Crystal  Space group  Case  expt.  Functional  Remark  net magnetization [μ_B/atom]
Au3Mo  #59  -  -  LDA  -  0.2
Mn2Ge  #194  -  -  r²SCAN+rVV10  -  2.1
L21 MnCo2Sb  -  -  -  PBEsol  -  1.5
L10 FeNi  #123  -  Fe0.5Ni0.5 (alloy, Fm-3m): saturation moment per atom = 1.69 μB (experimental value quoted from Swartzendruber et al.)  PBEsol  -  1.6
KCoO2  P4/nmm  +2% biaxial strain in the (001) plane, other dimensions held  -  HSE06  not the ground state  1.0
Zn2Pd3Ti  #123  -  -  r²SCAN+D3(BJ)  -  0.1
antiperovskite MgCo3C  #221  -  -  PBEsol  -  0.2
NiFe2Mn  #166  -  -  HSE03  -  2.7
FeEu2H6  #225  (001)-plane biaxial strain: +0.5%  -  HSE06  -  1.6
TaNbCo10  C2/m  -  -  PBEsol+SOC  -  0.8
GaIr3YGd  #160  -  -  r²SCAN  -  1.2
Er2Ba2O5  #12  (010)-plane biaxial strain: +2.25%  -  HSE06  -  0.7